DFT results

2H delafossite AgAlO$_{2}$; DFT-PBEsol; calculated max. energy gap near E$_{F}$: 1.526 eV; calculated energy gap between occupied and unoccupied states: 1.526 eV [lab value: AgAlO2 (Pna21): band gap 2.95 eV (powder)]
In4AlAs3Sb2 (P1), Hf substituting for In (site 2 of 4), 1 in 12; DFT-HSE06 (remark: doubtful: the moment doesn't fit the electron count, so bands are partly filled on this k-mesh); calculated max. energy gap near E$_{F}$: 0.660 eV; calculated energy gap between occupied and unoccupied states: 0.000 eV; total spin magnetic moment of the cell: 0.500 Bohr magnetons; maximum site-projected spin moment: 0.194 Bohr magnetons
triclinic InHS (P$\bar{1}$), neutral H vacancy, supercell size: 24 atoms; HSE06+D3(BJ); calculated max. energy gap near E$_{F}$: 2.131 eV; calculated energy gap between occupied and unoccupied states: 2.131 eV; total spin magnetic moment of the cell: 1 Bohr magnetons; maximum site-projected spin moment: 0.911 Bohr magnetons
GaAl6P6As (R3m); DFT-HSE06; calculated max. energy gap near E$_{F}$: 2.030 eV; calculated energy gap between occupied and unoccupied states: 2.030 eV
monoclinic Cu$_{2}$InAlS$_{2}$Se$_{2}$ (C2), neutral Cu vacancy (site 1 of 2), supercell size: 32 atoms; DFT-HSE06; calculated max. energy gap near E$_{F}$: 1.927 eV; calculated energy gap between occupied and unoccupied states: 0.000 eV
monoclinic CaH$_{2}$ZnSiO$_{5}$ (Cc), F replacing O (site 5 of 5), on 1 of 20 sublattice sites; DFT-r2SCAN; calculated max. energy gap near E$_{F}$: 3.776 eV; calculated energy gap between occupied and unoccupied states: 0.000 eV
orthorhombic LiInS$_{2}$, neutral In vacancy, supercell size: 32 atoms; DFT-HSE06 (remark: doubtful); calculated max. energy gap near E$_{F}$: 1.404 eV [lab value: undoped LiInS2 (orthorhombic, Pna21): band gap 3.57 eV]
AgCuCdSiTe4 (I-4), V substituting for Si, 1 in 5; DFT-HSE06 (remark: doubtful); calculated max. energy gap near E$_{F}$: 0.981 eV
monoclinic Hg$_{4}$Zn$_{2}$Se$_{3}$Te$_{3}$ (Pm), Cd replacing Hg (site 4 of 4), on 1 of 8 sublattice sites; DFT-HSE06; calculated max. energy gap near E$_{F}$: 0.241 eV; calculated energy gap between occupied and unoccupied states: 0.241 eV
trigonal CdZn$_{2}$S$_{3}$ (P31m); DD-PBE0; calculated max. energy gap near E$_{F}$: 3.097 eV; calculated energy gap between occupied and unoccupied states: 3.097 eV
monoclinic ordered Sn$_{0.0625}$Ge$_{0.375}$Si$_{0.5625}$ (Pm), neutral Sn-on-Si antisite defect (site 2 of 9), supercell size: 32 atoms; DFT-HSE06; calculated max. energy gap near E$_{F}$: 0.604 eV; calculated energy gap between occupied and unoccupied states: 0.604 eV
tetragonal KTaN$_{2}$ (I$\bar{4}$2d); RS-DDH; calculated max. energy gap near E$_{F}$: 4.036 eV; calculated energy gap between occupied and unoccupied states: 4.036 eV [lab value: KTaN2 (Pbca): band gap 2.5 eV (powder, diffuse reflectance)]